Simulation summary

crystal	symmetry	theory	remark	result	experiment
Mg6Bi2N	Fm-3m	r2SCAN	-	K0 53 GPa	-
lithium pyrophosphate	C2/c	r2SCAN	-	convex hull distance ΔE_hull 0.0 meV atom⁻¹; atomization energy per atom 5.07 eV atom⁻¹; volumetric mass density 2.33 g/cc	-
CaGd2Cu2Al7	R-3m	r2SCAN	-	resistivity–mean free path product along the worst axis 47.2 ×10⁻¹⁶ Ω m²	-
CuSnAs	P3m1	r2SCAN	-	unscreened free-carrier plasma energy ħω_p 4.88 eV; smallest principal Drude plasma energy ħω_p 3.80 eV; energy of the lowest plasmon mode 15.48 eV; Q_LSP (−ε′/ε″) at 633 nm 0.11; absorptance averaged over the solar spectrum in the opaque limit 40 %; visible light transmittance of a 10 nm film 13 %	-
LuCoC2	Amm2	r2SCAN	metallic, and in good metals electrons carry most of the heat	electronic heat conductivity λe at room temperature by the Wiedemann–Franz–Lorenz law 17 W m-1 K-1; bulk modulus divided by modulus of rigidity 1.75; longitudinal speed of sound 5.92 km/s; S-wave velocity VS 3.37 km/s; mean sound velocity vm 3.75 km/s; Debye temperature (ΘD) 498 K; minimum lattice thermal conductivity 1.4 W m-1 K-1	Debye temperature = 444 K (orthorhombic CeNiC2-type, calorimetric, low temperature specific heat)
ilmenite silver antimonate	-	r2SCAN	-	average Bader volume of Ag 18.7 Å^3; average Bader volume of Sb 9.3 Å^3; average Bader volume of O 13.7 Å^3	-
C3H6K2N10O4	P-1	r²SCAN+rVV10	-	O–H nearest-neighbor distance 0.97 Å; shortest N–N bond length 1.13 Å; O–N nearest-neighbor distance 1.31 Å; C–N nearest-neighbor distance 1.33 Å; K–O nearest-neighbor distance 2.69 Å	-
aragonite-type neodymium orthoborate	-	r2SCAN	-	average volume per atom 11.7 A^3/atom	volume = 11.73 Å³/atom (diffraction)
Li6AsP	P-6m2	HSE06	-	calculated minimum direct band gap 2.76 eV; calculated SOC-corrected band gap 1.13 eV	-
MgRuSn4	I4/mcm	r2SCAN	-	mean imaginary part of the interband dielectric function from 800 to 2500 nm 26	-
CmHI2	R3m	r²SCAN+rVV10 shifted to the HSE06 gap	-	long-wavelength index of refraction 2.28; optical permittivity ε_opt 5.21; refractive index at 589 nm 2.37; long-wavelength birefringence 0.018; Δn(589 nm) 0.027; Abbe number 20	-
AgGeTe2	Pmn2_1	r²SCAN+rVV10	-	density of states at the Fermi level with spin-orbit coupling 0.42 per eV per atom	-
Cu13Fe2Ge2S16	P-43m	r2SCAN	-	μ_Fe 3.25 μB	-
TiO(SeO4)	Pnma	r2SCAN	-	r²SCAN bandgap excluding SOC 2.73 eV	-
V3Cr3Sn2	R32	r2SCAN	-	Vzz at the V nucleus -2.36 ×10²¹ V/m²; ηQ(V) 0.37; unsigned quadrupole coupling constant (QCC) of V 2.97 MHz; position of the highest-frequency peak in the vanadium NQR spectrum 0.627 MHz; Vzz at the Cr nucleus -1.43 ×10²¹ V/m²; ηQ(Cr) 0.67	-
SrIr4Zn8	I4/mmm	r2SCAN	-	average Bader charge of Sr 1.36 e; average Bader charge of Ir -1.00 e; average Bader charge of Zn 0.33 e	-
cristobalite silica	P4_12_12	r2SCAN	-	effective mass of electrons 0.54 m_e	SiO2 (amorphous): electron mass = 0.5 m_e (film, tunnelling effective mass, thermally grown thin oxide, Fowler-Nordheim tunnelling)
Ca3Ga4Ge4	Immm	r2SCAN	-	Ga 4s PDOS per atom integrated over occupied states 1.3; EF-referenced center of mass of the occupied Ga 4s partial DOS -6.10 eV; Ga 4p PDOS per atom integrated over occupied states 2.1; EF-referenced center of mass of the occupied Ga 4p partial DOS -4.27 eV; Ge 4s PDOS per atom integrated over occupied states 1.5; EF-referenced center of mass of the occupied Ge 4s partial DOS -8.43 eV	-
Hf6CoSi2	P-62m	r2SCAN	-	average volume per atom 18.4 A^3/atom	-
Tl2HgCl2	Cmcm	r²SCAN+rVV10	-	Tl–Cl nearest-neighbor distance 3.07 Å; shortest Hg–Hg bond length 3.16 Å	-
Ba3Zr2S7	Cmmm	r²SCAN+rVV10 shifted to the HSE06 gap	-	long-wavelength index of refraction 2.69; optical permittivity ε_opt 7.23; refractive index at 589 nm 3.24; long-wavelength birefringence 0.079; Δn(589 nm) 0.057; energy at which direct absorption first reaches 1 per micrometre 2.08 eV	-
BaPtN	P4_2/mmc	HSE06	-	calculated bandgap energy 0.00 eV	-
Ba2AgIn3Ge4	P-4m2	r2SCAN	-	In 5p PDOS per atom integrated over occupied states 2.1; EF-referenced center of mass of the occupied In 5p partial DOS -4.20 eV; Ge 4s PDOS per atom integrated over occupied states 1.5; EF-referenced center of mass of the occupied Ge 4s partial DOS -8.40 eV; Ge 4p PDOS per atom integrated over occupied states 3.1; EF-referenced center of mass of the occupied Ge 4p partial DOS -2.81 eV	-
vanadium nitride	I4_1md	r2SCAN	-	bulk modulus divided by modulus of rigidity 1.23; longitudinal speed of sound 10.8 km/s; S-wave velocity VS 6.75 km/s; mean sound velocity vm 7.44 km/s; Debye temperature (ΘD) 1087 K; minimum lattice thermal conductivity 3.3 W m-1 K-1	VN (B1, Fm-3m): Debye temperature = 420 K (calorimetric, computed per mole of metal atoms only, low-temperature specific heat)